First-principles data

Compound; Space group; Case; Functional; Remark; Mean atomic volume [Å3/atom]; measured
Ca₂SSe; R-3m, no. 166; -; PET-OMAD-S (machine-learned potential); -; 23.7; -
Ga₂Al₃P₄As; Imm2, no. 44; -2.4% biaxial strain in the (010) plane; r2SCAN; -; 20.2; -
YCoAl₂; Cmcm, no. 63; +1.5% uniaxial strain along [100]; PET-OMat-S (machine-learned potential); -; 17.8; -
InTaO₄; C2/m, no. 12; -; BEEF-vdW; -; 14.8; InTaO4 (P2/c): volume = 11.98 Å³/atom (diffraction)
Ba₃MoO₆; C2/m, no. 12; -; HSE06; -; 16.7; -
Sr₂Al₃; Fdd2, no. 43; -; PET-OMAD-S (machine-learned potential); -; 27.1; -
CsKBe₂Br₆; Cm, no. 8; -; LAK; -; 31.5; -
Ba₃Al₄O₉; R-3m, no. 166; -; MACE-MPA-0+D3(BJ) (machine-learned potential); -; 11.9; -
PbSnSSe; R3m, no. 160; at 3 GPa; SevenNet-0 (machine-learned potential); -; 26.0; -
HfIn; P4/nmm, no. 129; -; PBEsol; -; 22.0; -
SiC₂N₄; Pn-3m, no. 224; at 3 GPa; r2SCAN; -; 20.4; -
HfSn2Te6; R-3; at 2 GPa; r2SCAN+D3(BJ)-ATM; -; 30.4; -
Ga₂Al₃P₃As₂; R3m, no. 160; -1% biaxial strain in the (0001) plane; PBEsol; -; 21.0; -
BaHgAsH; P4/nmm, no. 129; -; PET-MAD-S 1.6 (machine-learned potential); -; 23.2; -
K₂Na₂TiTe₄; C222, no. 21; -1% biaxial strain in the (100) plane; r2SCAN; -; 40.2; -
ScIn₂AlN₄; R3m, no. 160; -; r2SCAN; -; 11.3; -
Ag2In2GeO6; C2/m; -; B3LYP; -; 15.2; -
Cs₂NaInBr₆; Fm-3m, no. 225; -; PBEsol; -; 34.0; -
double perovskite Sr₂AlNbO₆; -; -1% biaxial strain in the (110) plane; r2SCAN; -; 11.6; -
Co₃PtNi₂; P3m1, no. 156; -; HSEsol; -; 12.0; -
ZrRuFeSn; F-43m, no. 216; -; PBEsol; -; 15.6; -
AgSO4; I-4; -; PBEsol; -; 13.9; -
BiInSb₂Te₆; R3m, no. 160; -; r2SCAN+D3(BJ); -; 32.9; -
YSc₂InN₄; P4mm, no. 99; +0.75% biaxial strain in the (001) plane; r2SCAN; -; 12.8; -
Cd₃Hg₂Se₅; I-4m2, no. 119; -; HSE12; -; 29.0; -
SrCaCu₂Ga₂; P-3m1, no. 164; -; optB88-vdW; -; 22.0; -
K2HfWO6; Fm-3m; -; r2SCAN; -; 12.9; -
Tl₂CdSnTe₄; I-42m, no. 121; -; r2SCAN; -; 42.5; -
CrFePt₂Pd₂Cu₂; C222, no. 21; -; r2SCAN; not the ground state; 13.8; -
LaS₂; C2/m, no. 12; -; PET-OMat-S (machine-learned potential); -; 26.0; LaS2 (Pnma): volume = 22.93 Å³/atom (diffraction)
beta-WP₂; -; -2% biaxial strain in the (100) plane; r2SCAN; -; 14.4; unstrained WP2 (Cmc21): volume = 14.64 Å³/atom (diffraction)
CaOCl; C2/m, no. 12; -; r2SCAN+D3(BJ); -; 19.2; -